At the HSE06+D3 level, beta-OPb (at p = 2 GPa) shows a volume of 18.5 Å³ per atom. In the lab, OPb (Pbcm) at ambient pressure shows a volume of 19.22 Å³/atom (diffraction).

At the r2SCAN level, Au2CaF8Sr (space group I422) shows a volume of 15.0 Å³ per atom.

At the MACE-MPA-0 (machine-learned potential) level, AgTeS2 (space group Pmn21) (at 2 GPa) shows a volume of 24.1 Å³ per atom.

According to rev-vdW-DF2, Ni2Ga2S5 (space group P63/mmc) has a volume of 17.9 Å³ per atom.

According to r2SCAN, W3Co2Al3 (space group P-62m) (-1.2% biaxial strain in the (11-20) plane) has a volume of 14.2 Å³ per atom.

At the SevenNet-l3i5 (machine-learned potential) level, S6Se2Sn3Ti (space group C2) shows a volume of 24.5 Å³ per atom.

At the HSE06 level, PtRu7W2 (space group P3m1) shows a volume of 13.9 Å³ per atom.

According to HISS, Co3Ta (space group P63/mmc) has a volume of 11.4 Å³ per atom. In the lab, Co3Ta (Pm-3m) shows a volume of 12.36 Å³/atom (diffraction).

According to LDA, GeBr2 (space group P-3m1) has a volume of 27.1 Å³ per atom. As measured, GeBr2 (P21/c) has a volume of 30.49 Å³/atom (diffraction).

According to PBEsol, CSi4Sn3 (space group R3m) (at p = 2 GPa) has a volume of 22.1 Å³ per atom.

At the r2SCAN+rVV10 level, CdRuNi2C (space group P4/mmm) shows a volume of 11.9 Å³ per atom.

According to r2SCAN, AuCuPd6 (space group P4/mmm) has a volume of 14.8 Å³ per atom.